At the DFT-PBEsol level, AlScN2 in P3m1 shows a direction-averaged optical dielectric constant of 5.944, a mean long-wavelength refractive index of 2.438 and an extraordinary minus ordinary refractive index of -0.004. According to DFT-PBEsol, Co3Fe in Pmm2 (+0.5% biaxial strain in the (001) plane) has a theoretical VBM–CBM gap of 0.0 eV. At the r2SCAN+rVV10 level, SnPtS4 in P-3m1 shows a lowest Γ-point phonon frequency excluding acoustic modes (imaginary reported as negative) of 27.88 1/cm. At the DFT-PBEsol level, W2GeSi3 in Amm2 (-0.75% biaxial strain in the (001) plane) shows a strain energy of 2.562 meV per atom and an average of the two in-plane principal stresses (tension taken as positive) of -3.904 GPa. At the DFT-r2SCAN level, SnLa2N2S2 in P-6m2 (at 3 GPa) shows a volume of 20 Å3/atom. At the DFT-PBEsol level, GaAlSc4N6 in P4/nmm (-1.5% biaxial strain in the (100) plane) (remark: doubtful: the gap is so narrow that the bands may be crossed or inverted) shows a theoretical minimum direct band gap of 0.058 eV. At the DFT-PBEsol level, NiTiSi4 in R-3m (-1.5% uniaxial strain along [1-100]) shows a c-axis lattice parameter of 22.69 Å, a crystal density of 4.217 g/cm³, an average nearest-neighbor distance of 2.350 Å, a shortest bond length from Ni to its first coordination sphere of 2.287 Å, a largest Ni–ligand distance in the first coordination shell of 2.341 Å and an average strain perpendicular to the loading direction of 0.464 %. At the B3LYP level, Ga2In3P3As2 in R3m (at 3 GPa) shows a theoretical VBM–CBM gap of 1.3 eV. According to PET-OMat-S (machine-learned potential), PdCrOSe in Pm (remark: doubtful: it relaxed to a cell whose proportions differ from the given one's by over 8%) has a Hill-averaged shear modulus GH of 52.81 GPa, a modulus of elasticity (Hill average) of 134.1 GPa, a VRH Poisson's ratio of 0.269, a longitudinal wave speed cL in a polycrystal of 5.041 km/s, an aggregate shear-wave velocity VS of 2.833 km/s and a ΘD (elastic) of 372.6 K. According to DFT-PBE, Ge-III has a volume of 22 Å3/atom. Experiment gives Ge (P43212) a volume of 20.45 Å³/atom (diffraction). At the DFT-r2SCAN level, TiMoTe4 in P-3m1 (remark: doubtful: it includes the strain energy of another functional's geometry) shows a heat of formation of -0.4 eV per atom. At the DFT-r2SCAN level, MoVSSe3 in P3m1 (on the lattice of WMoSSe3) shows a magnetic moment per atom of 0.2 μ_B/atom. According to DFT (LDA), TlHClF in Ima2 has a hole effective mass mh* harmonically averaged over directions of 0.946 m₀. According to DFT-PBEsol, Zn2MgO3 in P3m1 has a heat of formation of -1.9 eV per atom. At the rev-vdW-DF2 level, TiPbS3 in R3m (+3% uniaxial strain along [11-20]) shows a volume of 22 Å3/atom. According to rev-vdW-DF2, ZnHgTe2 in P3m1 has a volume of 33 Å3/atom. At the DFT-PBE level, TaWN in P3m1 shows a heat of formation of -0.3 eV per atom. According to DFT-PBE, Zn5CdO6 in P3m1 (-0.5% biaxial strain in the (0001) plane) has a strain along the (0001) plane normal of 0.452 %. According to DFT-PBE, Zn4Se3Te in Cm has a hole effective mass mh* harmonically averaged over directions of 0.200 m₀. At the DFT-HSE06 level, orthorhombic TiBaO3 shows a theoretical minimum direct band gap of 4.404 eV. As measured, TiBaO3 (tetragonal, P4mm) has a smallest direct gap of 3.13 eV (single crystal, 298 K, from k^2 extrapolation, optical absorption edge). According to SevenNet-l3i5 (machine-learned potential), FePt3 in P4/mmm (+1% biaxial strain in the (001) plane) has a volume of 15 Å3/atom. Experimentally, unstrained FePt3 (Pm-3m) has a volume of 14.42 Å³/atom (diffraction). At the PET-OMat-S (machine-learned potential) level, Ir2GdKS6 in P4/mmm shows a lowest Γ-point phonon frequency excluding acoustic modes (imaginary reported as negative) of -65.80 1/cm. According to GFN1-xTB (tight binding), GeSi2 in P3m1 (-3% uniaxial strain along [0001]) has a lowest Γ-point phonon frequency excluding acoustic modes (imaginary reported as negative) of 59.46 1/cm. At the DFT-PBE level, NiCdAg3Se4 in P-43m (+1% uniaxial strain along [001], other dimensions held) shows an average nearest-neighbor distance of 2.570 Å, a shortest bond length from Se to its first coordination sphere of 2.498 Å and a largest Se–ligand distance in the first coordination shell of 2.813 Å.